GePtS<sub>2</sub>Se<sub>2</sub> (space group P3m1, #156), (0001) plane strained biaxially by +3%; PBE+D3(BJ); strain perpendicular to the (0001) plane: -3.842 %
In<sub>3</sub>P<sub>2</sub>As (space group P3m1, #156); GGA-PBE; a: 4.266 Å; c-axis lattice parameter: 10.46 Å; theoretical density: 4.849 g/cm³; mean nearest-neighbor separation: 2.596 Å
SbSI (space group Pnma), +0.75% uniaxial strain along [001]; PBE+D3(BJ); volume per atom: 28.9 Å³/atom; vs experiment: unstrained SbSI (Pnma): volume 29.73 Å³/atom (diffraction)
CdSn<sub>2</sub>Se<sub>2</sub>Te (space group C2, #5), C2 configuration, 50% heteroatomic pairs; SCAN (remark: doubtful: it includes the strain energy of another functional's geometry); energy relative to the Imm2 ordering: 1.815 meV/atom
TaW<sub>5</sub> (space group Cmmm, #65); SevenNet-l3i5 (machine-learned potential); formation energy per atom: -0.08 eV atom⁻¹
Dy<sub>7</sub>Co<sub>4</sub>InGe<sub>12</sub> (space group P4/m, #83); GGA-PBE; a: 10.38 Å; c-axis lattice parameter: 4.207 Å; vs experiment: a = 10.352, c = 4.178 Å (293 K, diffraction)
LiAg3O2 (space group Pn-3m); r²SCAN; density of electronic states g(E) within roughly 0.4 eV on either side of the Fermi level: 0.476 states/eV per atom
HfVN<sub>2</sub>F<sub>2</sub> (space group Pm, #6); GGA-PBEsol; net spin moment: 0.17 Bohr magnetons per atom
WS3 (space group Pm-3m); PBE+D3(BJ); volume per atom: 25.1 Å³/atom
vacancy-ordered double perovskite Cs<sub>2</sub>SnCl<sub>6</sub>, (001) plane strained biaxially by -0.75%; GGA-PBEsol; strain energy: 0.228 meV/atom; mean in-plane normal stress in the tension-positive convention: -0.146 GPa
RhCuAl4 (space group I422), +2.4% uniaxial strain along [001]; revPBE (remark: doubtful); density of electronic states g(E) within roughly 0.2 eV on either side of the Fermi level: 0.378 states/eV per atom
ScGaO<sub>3</sub> (space group Cm, #8), (010) plane strained biaxially by -0.8%; GGA-PBE; electron effective mass m*: 0.40 m_0
wurtzite BP; r²SCAN; polycrystalline transverse sound velocity: 7.682 km s⁻¹; elastic Debye temperature θ<sub>D</sub>: 1105 K; vs experiment: BP (sphalerite, F-43m): Debye temperature 980 K (approximate)
ScCa2TaO6 (space group Pmm2); r2SCAN+rVV10 (remark: doubtful); electron effective mass m*: 0.79 m_0
CuAlO<sub>2</sub> (space group P4mm, #99); PBE+U; density of electronic states g(E) within roughly 0.2 eV on either side of the Fermi level: 0.148 states/eV per atom
NiNbSe<sub>4</sub>, 2D sheet; GGA-PBEsol; mean nearest-neighbor separation: 2.487 Å; thickness between the outermost atoms: 3.361 Å; a: 3.465 Å; unit cell dimension b: 5.448 Å; average distance from the Ni site to its 6 nearest neighbors: 2.478 Å